DFT results

LiN3 in R-3m by PBEsol (remark: without LO-TO splitting) => highest optical phonon frequency at Γ 2277 1/cm [expt.: LiN3 (C2/m): highest zone-centre phonon 2092 cm⁻¹ (infrared-active asymmetric azide stretch)]